Simulation summary

vdW-DF3-opt1 gives Ta2TiSiC4 (P3m1) a D(E) averaged from about 0.2 eV below to about 0.2 eV above E_F of 0.451 states/eV per atom.
PET-MAD-S 1.6+D3(BJ) (machine-learned potential) predicts that SrZnO2 (Pnma) (at 12 GPa) (remark: without LO-TO splitting) has an ω_max(Γ) of 639 cm^-1.
DFT-r2SCAN gives Ca6PtAg (Amm2) (+1.5% uniaxial strain along [010]) a calculated band gap of 0.00 eV.
DFT-r2SCAN predicts that ZrNi4Sn (F-43m) has a calculated band gap of 0.00 eV.
PET-OMat-S (machine-learned potential) predicts that Ti2V3CN4 (P-6m2) has a formation enthalpy of -1.03 eV/atom.
Experimentally, unstrained MoTe2 (P63/mmc) has a smallest direct gap of 1.03 eV (room-temperature photoluminescence). RS-DDH gives hexagonal MoTe2 (+2% uniaxial strain along [11-20], other dimensions held) a calculated minimum direct band gap of 1.201 eV.
DFT-r2SCAN predicts that SrZrPb2O7 (C2) has a formation enthalpy of -2.07 eV/atom.
DFT-PBEsol gives KLi3O2 (Pn-3m) a formation enthalpy of -1.26 eV/atom.
DFT-HSE06 predicts that Zn2GeTe4 (I-4) has a density ρ of 5.562 g/cm^3, an average nearest-neighbor distance ⟨d_NN⟩ of 2.626 angstrom, an a of 5.960 angstrom, a c-axis lattice parameter of 12.00 angstrom and a mean bond length between the Zn site and its 4 nearest neighbours of 2.676 angstrom.
r2SCAN+rVV10 predicts that B6P2AsSb3 (P3m1) (-1.6% biaxial strain in the (10-10) plane) has a strain energy of 8.344 meV per atom and a ⟨σ_∥⟩ (tension positive) of -5.654 GPa.
TM predicts that Al3NPAs (P3m1) (+1% biaxial strain in the (11-20) plane) has a cell volume per atom of 17.6 Å³/atom.
HLE17 predicts that ScAlO3 (Pmn2_1) (on the lattice of GaAlO3) has a calculated minimum direct band gap of 4.435 eV.
HSEsol gives ScZn2 (Cmmm) (remark: doubtful: it includes the strain energy of another functional's geometry) a structural energy difference relative to the P6/mmm form of 1.26 meV per atom.
DFT-HSE06 predicts that Rb2PdF6 (P-3m1) (at 5 GPa) has a calculated minimum direct band gap of 4.372 eV.
DFT-HSE06 predicts that Sc2MoAlGa2 (C2/m) has a calculated band gap of 0.00 eV.
DFT (LDA) gives SrIn2SnO6 (R3) (remark: doubtful: it includes the strain energy of another functional's geometry) a formation enthalpy of -2.20 eV/atom.
TPSS predicts that Sn3PbSi2 (Imm2) (+3.6% biaxial strain in the (100) plane, other dimensions held) has a D(E) averaged from about 0.2 eV below to about 0.2 eV above E_F of 0.152 states/eV per atom.
DFT-HSE06 predicts that Mg5TeSe4 (Immm) has a calculated minimum direct band gap of 1.673 eV.
DFT-r2SCAN predicts that Rb2TeO3 (P321) has a static relative permittivity of 6.9.
DFT-PBEsol gives BaHgIn3 (I-4m2) a formation enthalpy of -0.42 eV/atom.
In experiments on CoPt3 (Pm-3m), the saturation moment per atom is 0.7 μB. GAM predicts that L12 CoPt3 has a magnetization M of 0.88 μB per atom.
In the lab, Cs2WBr6 (Fm-3m) shows a volume of 34.34 Å³/atom (diffraction). PET-OMat-S (machine-learned potential) gives Cs2WBr6 (Fm-3m) a cell volume per atom of 37.9 Å³/atom.
DFT-PBEsol predicts that ordered AlP0.5Sb0.5 (R3m) has a cell volume per atom of 24.6 Å³/atom.
SOGGA gives LiYS2 (P-3m1) a hole effective mass (harmonic mean over directions) of 0.520 mₑ, a modulus of rigidity (Hill average) of 30.48 GPa, a modulus of elasticity (Hill average) of 75.66 GPa, an elastic constant C11 of 120.3 GPa and an elastic constant C12 of 35.60 GPa.